Benchmark for CaPdPb (P-62m)

Lattice constant a
- calculated, r²SCAN: 7.925 Å
- calculated, GGA-PBEsol: 7.901 Å
- lab: 7.845 Å (diffraction)

Volume
- calculated, r²SCAN: 23.22 Å³/atom
- calculated, GGA-PBE: 24 Å³/atom
- lab: 23.00 Å³/atom (diffraction)

Lattice constant c
- calculated, r²SCAN: 3.861 Å
- calculated, GGA-PBEsol: 3.76 Å
- lab: 3.883 Å (diffraction)